Computed values

AlGaS6Sc2 (space group Cm, #8) | HSEsol | theoretical smallest direct gap 1.686 eV
Lu3Sc5Se (space group P-62m, #189) | DFT (PBE) | volume 25 Å³/atom
Al4BiP2Sb (space group Pmm2, #25), uniaxially strained by -1.2% along [010] | DFT (PBEsol) | longest distance from Bi to its first shell of neighbours 2.668 Å | mean transverse strain 0.310 %
cubic O3SrTi, -1.5% (001) biaxial strain | DFT (PBE) (remark: without LO-TO splitting) | highest zone-center phonon frequency 542 cm-1; vs experimental value: unstrained O3SrTi (cubic perovskite, Pm-3m): highest zone-centre phonon = 546 cm⁻¹ (earlier experimental reports)
Ge2Si (space group I-4m2, #119), -2% (110) biaxial strain | DFT-LDA | volume 21 Å³/atom
YAl2N3 (space group P-3m1) | DFT (r2SCAN) | volume 10 Å³/atom
Mo2S2Sb (space group P21/m, #11) | DFT (PBE) | volume 19 Å³/atom; vs experimental value: volume = 18.68 Å³/atom (diffraction)
chalcopyrite AgAlSe2, +1.5% (110) biaxial strain | PET-MAD-S 1.6 (machine-learned potential) | volume 25 Å³/atom; vs experimental value: unstrained AgAlSe2 (I-42d): volume = 23.83 Å³/atom (diffraction)
Se8SnTi2V (space group P-3m1, #164), -2.4% (0001) biaxial strain | DFT-LDA | net magnetic moment 0.1 μB/atom
Ru2Sn2Th (space group I4/mmm, #139), fixed ThRu2Ge2 cell | MS2 | density of states within about 0.2 eV of the Fermi level 0.426 states/eV per atom
NbPdS6Ta, isolated sheet, biaxial strain ε∥ = +2% | DFT (PBEsol) | density of states within about 0.2 eV of the Fermi level 0.156 states/eV per atom | energy relative to the unstrained cell 8.138 meV/atom | mean in-plane stress, positive in tension 2.096 N/m
CO8Sn3 (space group Cmmm, #65) | DFT (PBE) (remark: doubtful: it includes the strain energy of another functional's geometry) | formation energy -0.8 eV/atom